At the DFT (LDA) level, CoPd3 [P4/mmm] (+2% biaxial strain in the (001) plane, other dimensions held) shows an average DOS within approximately ±0.2 eV of the Fermi level of 1.118 states/eV per atom, a mean Fermi velocity ⟨v_F⟩ of 3.277 10⁵ m/s, a DOS spin polarization near E_F of -49.86 %, a maximum spin magnetic moment on a single atom of 1.966 Bohr magnetons and an average in-plane stress (tensile positive) of 8.679 GPa. Experiment gives unstrained CoPd3 (alloy, Fm-3m) an ordered moment of 2 μB (for Co, neutron diffuse scattering).

At the DFT-r2SCAN level, BaSrTa2N2O4 [I4mm] shows a ΔH_f of -2.62 eV atom⁻¹.

According to DFT-PBEsol, Lu3AuO6 [P-1] has an ε_s of 15.5.

According to DFT-HSE06, Ta10MoW [P-1] has an average DOS within approximately ±0.4 eV of the Fermi level of 0.896 states/eV per atom and a ΔE_mix vs. C2/m Ta5Mo and C2/m Ta5W of 0.361 meV/atom.

At the DFT-HSE06 level, Zn4Sn3GeN8 [P1] shows a ΔH_f of -0.04 eV atom⁻¹.

At the DFT-HSE06 level, Tl3TaSe4 [I-43m] (on the lattice of Tl3TaS4) shows a calculated minimum direct energy gap of 2.730 eV.

At the DFT-HSE06 level, CsBr [No. 194] (starting prototype: wurtzite) shows a calculated minimum direct energy gap of 5.060 eV. As measured, CsBr (Pm-3m) has a band gap of 7.3 eV.

According to PBEsol+D3(BJ), AgGaSe2 [No. 115] (remark: without LO-TO splitting) has an ω_max(Γ) of 277 cm⁻¹. Measurements on AgGaSe2 (I-42d) find a highest zone-centre phonon of 252.1 cm⁻¹ (polarised infrared spectroscopy).

At the PBEsol+D3(BJ) level, C5N4 [No. 161] (under 2 GPa pressure) (remark: without LO-TO splitting) shows an ω_max(Γ) of 2309 cm⁻¹.

At the AM05 level, cubic perovskite SrSiO3 (under 15 GPa pressure) (remark: without LO-TO splitting) shows an ω_max(Γ) of 709 cm⁻¹.

According to r2SCAN+rVV10, PbAl2Si2O8 [No. 147] (remark: doubtful) has a hole effective mass m_h* harmonically averaged over directions of 3.952 mₑ.

According to DFT-HSE06, Ti3Pt4 [I4/mmm] (-0.8% uniaxial strain along [100]) has a cell volume per atom of 15.8 Å³/atom.

At the DFT-r2SCAN level, CsBrF2 [No. 166] (biaxially strained by +1.5% in the (0001) plane) shows a lowest Γ-point phonon frequency excluding acoustic modes (imaginary reported as negative) of 65.49 cm⁻¹, a one-third of the trace of the high-frequency dielectric tensor of 2.556, an isotropically averaged refractive index n(λ → ∞) of 1.599 and a refractive index difference n_e − n_o of 0.228.

According to DFT-r2SCAN, Cd2Sn2AsSb3 [No. 5] (-1.5% uniaxial deformation along [100]) has a lattice constant a of 14.00 Å, a b lattice parameter of 6.527 Å, a c-axis lattice parameter of 6.458 Å, a density ρ of 5.668 g/cm³, a mean nearest-neighbour (NN) spacing of 2.716 Å and a d_min(Sn–first shell) of 2.646 Å.

At the DFT-PBEsol level, InAl2B2N5 [No. 44] (+1.5% uniaxial deformation along [001]) (remark: without LO-TO splitting) shows an ω_max(Γ) of 934 cm⁻¹.

At the HSE12 level, KRhSe2 [R3m] (+3% biaxial strain in the (0001) plane) shows a lowest Γ-point phonon frequency excluding acoustic modes (imaginary reported as negative) of 95.49 cm⁻¹.